- MgFeGaO4 (space group #91): DFT (r2SCAN) ΔE_f -2.2 eV/atom
- CsScTe2 (space group #194), no spin: DFT (r2SCAN) ΔE_f -1.5 eV/atom
- Hf3MnRu4 (space group #123): DFT (r2SCAN) ΔE_f -0.6 eV/atom
- LuU2O2Se3 (space group I4/mmm): DFT (r2SCAN) ΔE_f -2.6 eV/atom
- TiVI6 (space group #162): DFT (r2SCAN) ΔE_f -0.9 eV/atom
- Gd7InV8F48 (space group Fm-3m): r²SCAN+U ΔE_f -3.6 eV/atom
- Ca3SnSe4 (space group P4/mmm): r²SCAN+rVV10 ΔE_f -1.9 eV/atom
- Na2Ti2Sb2O (space group I4/mmm), no spin: r²SCAN+rVV10 ΔE_f -1.2 eV/atom
- BaCO2 (space group #44): DFT (r2SCAN) ΔE_f -1.8 eV/atom
- CaTeO3 (space group P21): r²SCAN+rVV10 ΔE_f -2.2 eV/atom; vs measured: CaTeO3 (phase not stated): formation enthalpy -1123 kJ/mol, or -2.328 eV/atom
- Ga2BiTe (space group P4/mmm): DFT (PBEsol) ΔE_f -0.1 eV/atom
- rock-salt ZrAs, no spin: DFT (r2SCAN) ΔE_f -1.3 eV/atom
- Na2Ni3O5 (space group C2/m): r²SCAN+U ΔE_f -1.3 eV/atom
- ZnCo3Fe8O16 (space group P1): DFT (r2SCAN) ΔE_f -1.6 eV/atom
- NiTi7(CO3)16 (space group #2): DFT (r2SCAN) ΔE_f -1.9 eV/atom
- TeSe (space group P1): r²SCAN+rVV10 ΔE_f 0.0 eV/atom
- HgZn16Be15Se32 (space group #82): B3LYP ΔE_f -0.9 eV/atom
- Hf15MoO32 (space group #8): DFT (r2SCAN) ΔE_f -3.6 eV/atom
- Mg3MoO6 (space group #146): hybrid DFT (HSE06) ΔE_f -2.4 eV/atom
- BaRh2Sn2 (space group I4/mmm): DFT (PBEsol) ΔE_f -0.6 eV/atom
- KMg5Pt2 (space group #71): r²SCAN+rVV10 ΔE_f -0.4 eV/atom
- TaCo4Be3 (space group P4/mmm): DFT (r2SCAN) ΔE_f -0.2 eV/atom
- Cs12Pb11GaBr24Cl12 (space group Cm): HSEsol ΔE_f -1.4 eV/atom
- Cu2ScO4 (space group C2/c): DFT (r2SCAN) ΔE_f -1.8 eV/atom
- YTaN2 (space group Pnma): DFT (r2SCAN) ΔE_f -1.6 eV/atom
- ordered ZrI1.5Br0.5 (space group #31): DFT (r2SCAN) ΔE_f -1.1 eV/atom
- trigonal BaSi2 (space group P-3m1): r²SCAN+rVV10 ΔE_f -0.5 eV/atom; vs measured: BaSi2 (Pnma): formation enthalpy -0.484 eV/atom (powder, Knudsen effusion vapour pressures)
- CdIn26P26Se (space group #216), no spin: DFT (r2SCAN) ΔE_f -0.4 eV/atom
- SbO(AsO4) (space group P212121): DFT (r2SCAN) ΔE_f -1.4 eV/atom
- Na12Co4(CO3)4(PO4)3(SeO4) (space group #1): r²SCAN+U ΔE_f -2.0 eV/atom
- MnGaAl2 (space group #139): DFT (r2SCAN) ΔE_f -0.2 eV/atom
- M-type GdTaO4 (space group C2/c): hybrid DFT (HSE06) ΔE_f -3.3 eV/atom